* HfZrTiSe6 (P312), at 2 GPa: vdW-DF-cx electronic density of states near the Fermi level (within about 0.2 eV) 0.215 states/eV per atom
* orthorhombic titanium trialuminide (Pmmm): DFT-PBEsol electronic density of states near the Fermi level (within about 0.2 eV) 0.544 states/eV per atom, G_VRH 73.32 GPa, E_VRH 178.0 GPa, VRH Poisson's ratio 0.214, longitudinal sound velocity vl (polycrystalline) 7.754 km/s, transverse sound velocity vt of the polycrystalline aggregate 4.677 km/s [observed: TiAl3 (I4/mmm): Poisson's ratio = 0.18; TiAl3 (tI8, I4/mmm): shear modulus = 93 GPa (polycrystal, average of single-crystal constants); TiAl3 (I4/mmm): Young's modulus = 215 GPa]
* hexagonal zinc telluride (P6_3mc), +1% biaxial strain in the (11-20) plane: DFT-HSE06 (remark: without LO-TO splitting) highest-frequency Γ mode without LO–TO splitting 173 1/cm [observed: unstrained ZnTe (zinc blende, F-43m): highest zone-centre phonon = 177 cm⁻¹ (single crystal, 300 K, off-resonance Raman)]
* baddeleyite-type NbNO (P2_1/c), +1.5% biaxial strain in the (010) plane: r2SCAN+D3(BJ) (remark: without LO-TO splitting) highest-frequency Γ mode without LO–TO splitting 810 1/cm
* monoclinic VHfS2Se2 (P2/m): optB88-vdW+SOC total magnetic moment per atom 0.18 μB per atom
* monoclinic CdCaF2Cl2 (P2/m): OFR2 (remark: doubtful) orientationally averaged effective hole mass (harmonic average) 4.395 mₑ
* orthorhombic IrMoSi (Imma): DFT-r2SCAN formation energy -0.30 eV/atom
* orthorhombic ditantalum pentoxide (Cmmm), +5.4% shear strain between [100] and [010]: DFT-PBEsol calculated smallest valence-to-conduction band gap at the same k-point 3.022 eV [observed: unstrained Ta2O5 (Amm2): band gap = 4.0 eV (powder, diffuse reflectance)]
* cubic ZrMg6O8 (Fm-3m): PBEsol+U+D3(BJ)-ATM atomic volume 10.3 A^3/atom
* cubic AlCoPtZr (F-43m): DFT-HSE06 (remark: not the ground state) electronic density of states near the Fermi level (within about 0.2 eV) 0.104 states/eV per atom, spin polarization near EF 88.94 %, G_VRH 75.88 GPa, E_VRH 198.0 GPa, second-order elastic constant C11 235.9 GPa, second-order elastic constant C12 135.6 GPa
* triclinic In3NPSb (P1): DFT-r2SCAN electronic density of states near the Fermi level (within about 0.4 eV) 0.105 states/eV per atom
* orthorhombic MoTaN2 (Pmm2): MACE-MPA-0 (machine-learned potential) formation energy -0.69 eV/atom
* orthorhombic NiPtMoTa (Pmmm): PET-OMat-S (machine-learned potential) (remark: without LO-TO splitting) highest-frequency Γ mode without LO–TO splitting 213 1/cm
* rhombohedral In2Ga3P3Bi2 (R3m): DFT-PBEsol second-order elastic constant C33 102.5 GPa, second-order elastic constant C44 17.77 GPa, VRH Poisson's ratio 0.324, longitudinal sound velocity vl (polycrystalline) 3.761 km/s, transverse sound velocity vt of the polycrystalline aggregate 1.920 km/s, Debye temperature derived from elastic moduli 214.7 K
* rhombohedral Au2PdBa (R-3m): DFT-HSE06 (remark: without LO-TO splitting) highest-frequency Γ mode without LO–TO splitting 164 1/cm
* tetragonal CrV3 (P4/mmm): DFT (LDA) atomic volume 12.1 A^3/atom